Computed values

crystal, space group, case, observed, functional, remark, result
MnCoBi3Sb, Pm, -, -, GGA-PBEsol, -, magnetic moment 0.4 Bohr magnetons per atom
rutile tin dioxide, P4_2/mnm, "phosphorus substitutional on oxygen, sublattice concentration 1/16", -, GGA-PBEsol, -, calculated HOMO-LUMO gap 0.000 eV
Hf3TaSe7Te, P3m1, "rhenium substitutional on tantalum, sublattice concentration 1/4", -, r²SCAN, -, D(E) averaged from about 0.4 eV below to about 0.4 eV above E_F 0.151 states/eV per atom
Al4As3Sb, Cm, "neutral Sb interstitial, under +1.2% of biaxial strain in the (10-10) plane (on the ordered crystal's own axes), 32-atom cell, from the pure elements", -, r2SCAN+D4, doubtful: it includes the strain energy of another functional's geometry, formation energy 3.7 eV
B2 TiZn, -, "neutral antisite titanium on the zinc sublattice, in the zinc-rich limit, using a cell of 32 atoms", -, MACE-MPA-0 (machine-learned potential), -, formation energy 1.0 eV
KHgAs, P6_3/mmc, -, -, DFT-LDA, -, calculated HOMO-LUMO gap 0.000 eV
BaBi2O4, -, sheet, -, GGA-PBE, -, E_vac − E_VBM 4.8 eV
LaY3P4, I4/mmm, "(100) slab, 8.7-Å-thick slab", -, GGA-PBE, -, surface energy per unit area 0.7 J m-2
In2AlPAs2, Cm, -, -, GGA-PBE, -, a-axis length 13.92 Å; length of lattice vector b 4.209 Å; c-axis lattice parameter 5.957 Å; density 4.598 g/cc; mean NN distance 2.486 Å; conventional unit-cell parameter β 115.2 degrees
wurtzite MgSe, P63mc, "(10-10) surface, 7.3 Å film", -, RPBE+D3, doubtful: it includes the strain energy of another functional's geometry, surface energy per unit area 0.6 J m-2
TaSi2, -, "(001) film, about 9 Å thick, with Hf for the outermost Ta", -, GGA-PBE, -, D(E) averaged from about 0.2 eV below to about 0.2 eV above E_F 0.527 states/eV per atom
NaLiNb2Br12, Pc, "tellurium substitutional on bromine (site 4 of 12), sublattice concentration 1/24", -, r2SCAN+D3(BJ), doubtful: it includes the strain energy of another functional's geometry, substitutional energy 2.4 eV
MgGa2GeN4, I-4, -, -, HSE06@PBE, -, calculated largest eigenvalue gap in the neighborhood of the Fermi level 3.265 eV; calculated HOMO-LUMO gap 3.265 eV
MoSeTe, R3m, "freestanding sheet, 3 ML", -, HSE06@PBE, -, calculated minimum direct band gap 0.760 eV
Ga2Al2Sb3As, R3m, "(11-20) slab, 8.7-Å-thick slab", -, GGA-PBE, -, electron affinity χ 4.0 eV
ZnSnO3, C2/m, "(001) surface, 5.8 Å film", -, DFT-LDA, -, mean NN distance 1.917 Å; z_max − z_min of the slab's atomic positions 4.672 Å; shortest interatomic distance 1.862 Å
Al6As5Sb, P3m1, -, -, GGA-PBE, -, a-axis length 4.111 Å; c-axis lattice parameter 20.17 Å
InAlO3, Cm, "tin substitutional on indium (4-fold site), 25% Sn substitution", -, r²SCAN, "doubtful: the moment doesn't fit the electron count, so bands are partly filled on this k-mesh", calculated largest eigenvalue gap in the neighborhood of the Fermi level 1.883 eV; calculated HOMO-LUMO gap 0.000 eV
TiWSi4, F222, "(110) slab, 4.0-Å-thick slab", -, optB88-vdW, -, calculated energy band gap 0.0 eV
Ga2TeSe, R3m, "sheet, 1 layer", -, DFT-LDA, doubtful, electron affinity χ 4.3 eV
Al2Cu, P-3m1, "Au substituting for Cu, under +2% of biaxial strain in the (0001) plane ({111} on the underlying cubic axes), 1 in 9", -, GGA-PBE, -, D(E) averaged from about 0.4 eV below to about 0.4 eV above E_F 0.292 states/eV per atom
ordered Hg0.5Zn0.5O, Cmmm, -, -, SevenNet-l3i5 (machine-learned potential), -, E_form -0.8 eV/atom
PtSe2, -, "neutral Pt vacancy in a sheet, 36-atom cell, Pt-rich", -, GGA-PBEsol, -, formation energy 3.3 eV
AlCu, P2_1/m, "(010) slab, 4.1-Å-thick slab", -, GGA-PBEsol, -, surface energy per unit area 1.6 J m-2
TiMoGe2Si2, C2, "(100) slab, 6.3-Å-thick slab", -, GGA-PBEsol, -, D(E) averaged from about 0.2 eV below to about 0.2 eV above E_F 0.671 states/eV per atom
beta-Ga2O3, C2/m, "(100) surface, 11.8 Å film", -, DFT-LDA, -, surface energy per unit area 0.7 J m-2
orthorhombic MgSiN2, Pna21, "(100) surface, 7.9 Å film", -, PBE0@PBE, -, electron affinity χ 1.9 eV
L10 PdPt, P4/mmm, "neutral Pd vacancy, 32-atom cell", -, GGA-PBE, -, D(E) averaged from about 0.4 eV below to about 0.4 eV above E_F 1.479 states/eV per atom
ordered ZnS0.2Se0.8, I-4m2, "(100) slab, 7.9-Å-thick slab", -, GGA-PBEsol, -, surface energy per unit area 0.4 J m-2
ScP (scandium phosphide), P6_3/mmc, -, "ScP (Fm-3m): formation enthalpy -343 kJ/mol (298 K, Knudsen effusion at 1767-2209 K)", GGA-PBE, doubtful: it includes the strain energy of another functional's geometry, E_form -1.5 eV/atom
MnCoPdNi, Pmm2, -, -, GGA-PBE, -, magnetic moment 1.6 Bohr magnetons per atom
Cr2SbTe, P-6m2, -, -, GGA-PBEsol, -, magnetic moment 1.5 Bohr magnetons per atom